Simulation summary

SnSi5C6 (Cm, monoclinic), biaxial ε_∥ = -1%, (001) plane / HSE06@PBE / theoretical smallest valence-to-conduction band gap at the same k-point: 2.387 eV
NbHf3O8 (C222, orthorhombic), uniaxial strain ∥ [100]: +2.4% / DFT (PBE) / density of electronic states g(E) within roughly 0.4 eV on either side of the Fermi level: 0.327 states/eV per atom
W2AuAl5 (P4/mmm, tetragonal), at 15 GPa / DFT (PBE) / cell length a: 3.794 Å / length of lattice vector c: 8.031 Å / ρ: 10.05 g/cm^3 / ⟨d_NN⟩: 2.683 Å / smallest first-neighbour distance of aluminum: 2.683 Å / d_max from Al to its first coordination shell: 2.782 Å
LaYO3 (P3m1, trigonal), biaxial ε_∥ = -1.2%, (11-20) plane / CHGNet 0.3.0+D3(BJ) (machine-learned potential) / atomic volume: 14.8 Å^3/atom
TiWO5 (Pmn2_1, orthorhombic), biaxial ε_∥ = -1%, (001) plane / DFT-LDA / theoretical VBM–CBM gap: 0.86 eV
wurtzite CdTe, strained +2.25% in shear between [0001] and [1-100] / Stillinger-Weber (force field) / total energy per atom referenced to zero strain: 0.770 meV atom⁻¹ / τ_shear: 0.316 GPa
monoclinic InSe (C2/m), +2.25% uniaxial strain along [010] / PBE+D3 (remark: without LO-TO splitting) / highest optical phonon frequency at Γ: 210 cm-1 [experimental value: unstrained InSe (gamma (layered), R3m): highest zone-centre phonon 227 cm⁻¹ (Raman)]
Y2STe2 (P-6m2, hexagonal) / MACE-MPA-0 (machine-learned potential) / E_form: -1.50 eV per atom
AlBN2 (Pmm2, orthorhombic), at 1.5 GPa / r2SCAN+D3(BJ) / cell length a: 2.743 Å / length of lattice vector b: 6.550 Å / length of lattice vector c: 9.919 Å / ρ: 2.453 g/cm^3 / ⟨d_NN⟩: 1.540 Å / smallest first-neighbour distance of boron: 1.414 Å
Ta5SbAs3 (Cm), +1% biaxial strain in the (001) plane / r2SCAN meta-GGA / density of electronic states g(E) within roughly 0.2 eV on either side of the Fermi level: 0.329 states/eV per atom
Hf2Zr2Se4Te3S, sheet, -1% uniaxial strain along a shortest lattice vector / CHGNet 0.3.0 (machine-learned potential) / total energy per atom referenced to zero strain: 0.248 meV atom⁻¹ / in-plane uniaxial stress (+ tensile, − compressive): -0.186 N/m
Ag2In (Pmm2, orthorhombic), biaxial ε_∥ = +2.4%, (100) plane / PBE+D3 / atomic volume: 19.8 Å^3/atom